Compound	Symmetry	Case	Theory	Remark	Result	experimental value
zircon (ZrSiO4)	-	-	DFT (PBE)	-	elastic stiffness c33 440 GPa; elastic stiffness c44 99.5 GPa; elastic stiffness c66 46.8 GPa	C33 = 489.3 GPa (zircon, single crystal, 298 K, nonmetamict), C44 = 113.6 GPa (ultrasonic pulse superposition and phase comparison), C66 = 48.3 GPa (zircon, single crystal, 298 K, nonmetamict)
Nd3Ni13B2	P6/mmm, No. 191	-	AM05	-	P-wave velocity 5.54 km/s; shear-wave speed 2.99 km/s; characteristic Debye temperature Θ 425 K	Debye temperature = 285.9 K (from data over 0.3-300 K)
half-Heusler TiCoSb	-	-	BLYP	-	elastic stiffness c33 224 GPa; elastic stiffness c44 58.3 GPa; elastic stiffness c66 58.3 GPa	-
Pr2Te4O11	C2/c, No. 15	-	BLYP	-	a-axis lattice constant 13.102 Å; cell length b 5.420 Å; unit-cell parameter c 17.250 Å; ∠(a, c) 103.24 °	-
B4C	Cm	-	r2SCAN meta-GGA	-	energy required to separate the solid into free neutral atoms 6.58 eV per atom	B4C (rhombohedral, R-3m): cohesive energy = 6.36 eV per atom (atomization energy from thermochemical data at 298 K)
Cs2ZnGe3S8	P21/c, No. 14	geometry: r2SCAN-rVV10	G0W0 and the Bethe-Salpeter equation, for the lowest exciton, which may be dark or indirect	it relaxed far from the starting structure; estimated for the indirect exciton, with the direct one at 3.49 eV	calculated Eg (optical) 3.40 eV	Cs2ZnGe3S8 (phase not stated): band gap = 3.32 eV
LiNb3O8	P21/c, No. 14	-	PBE+D3	-	static relative permittivity 35.9	static permittivity = 34
half-Heusler ZrNiSn	F-43m, No. 216	-	PBE+D3	-	polycrystalline shear modulus G 79.1 GPa; effective isotropic Young modulus Y 198 GPa; isotropic Poisson ratio ν 0.250; elastic stiffness c11 254 GPa; elastic stiffness c12 70.5 GPa; elastic stiffness c13 70.5 GPa	shear modulus = 75.1 GPa (half-Heusler, isotropic polycrystal, printed as c44, RUS), Young's modulus = 241.1 GPa (half-Heusler, polycrystal, nanoindentation), Poisson's ratio = 0.262 (half-Heusler, polycrystal, PECS sintered)
rock salt BaTe	-	-	BLYP	-	a-axis lattice constant 7.203 Å	a = 7 Å (cF8)
Li2ZrF6	P-31m, No. 162	-	revPBE	the highest of several in any direction	ωLO(q → 0) 580 cm⁻¹	-
MnPSe3	R-3, No. 148	geometry: r2SCAN-rVV10	r2SCAN with its own U and V	-	Mn spin moment 4.59 Bohr magnetons	ordered moment = 4.67 μB (for Mn, give or take 0.15, at 15 K, by neutron total scattering, on a powder)
orthorhombic FeSe2	-	-	LAK	-	elastic stiffness c33 77.9 GPa; elastic stiffness c44 28.7 GPa; elastic stiffness c66 44.8 GPa	-